MnCo3Al2 in Cmmm, #65, pressure: 8 GPa by TASK → density of states within about 0.2 eV of the Fermi level 0.369 states/eV per atom, spin polarisation near the Fermi level 32.66 %, largest spin moment on one atom 3.452 μB
HfTiNi2Si2 in Amm2, #38, biaxial ε∥ = -1.5%, (001) plane by SevenNet-l3i5 (machine-learned potential) (remark: doubtful: it relaxed to a cell whose proportions differ from the given one's by over 8%) → volume 14 Å³/atom
Kr in Fm-3m, #225 by rVV10 → Poisson's ratio (Hill average) 0.286
KIrO2 in P-3m1, #164 by r²SCAN → bulk modulus 123 GPa
Ge2SnSiO8 in Pmmm, -1% uniaxial strain along [001] by r²SCAN → computed band gap 2.4 eV
BeP2 in P21/c, #14 by r²SCAN → hole mass (harmonic mean over directions) 0.427 m_e
Rh5Al3 in Cmmm by MACE-MPA-0 (machine-learned potential) → bulk modulus 214 GPa
PbLa2O4 in Cmcm, #63 by r²SCAN → hole mass (harmonic mean over directions) 1.115 m_e
NbSe2 in Pa-3, #205 by DFT-LDA → elastic Debye temperature 261.6 K; vs measured: NbSe2 (layered hexagonal, P63/mmc): Debye temperature = 224 K (single crystal, calorimetric, specific heat)
AgCO3 in R-3c, #167 by HSE (remark: doubtful: it includes the strain energy of another functional's geometry) → formation energy -0.7 eV/atom
Ge2SnS2Te in P3m1 by HSE → computed smallest direct gap 0.805 eV
Pt2NiCo3 in C2/m, #12 by HSE → computed band gap 0.0 eV
CPb3 in Pmmn by TPSS → density of states within about 0.2 eV of the Fermi level 0.450 states/eV per atom
CaTl2Se2O8 in R-3m, #166, in the unit cell of SrTl2Se2O8 by HISS+SOC → mean electron effective mass 1.19 m_e
InBi in P4/nmm, #129 by r²SCAN (remark: doubtful: the k-mesh, or the interpolation on it, may be too coarse) → density of states within about 0.2 eV of the Fermi level 0.233 states/eV per atom, mean Fermi velocity 6.129 10⁵ m/s
BeZnGe2N4 in I-4, #82 by PET-OMAD-S (machine-learned potential) → volume 10 Å³/atom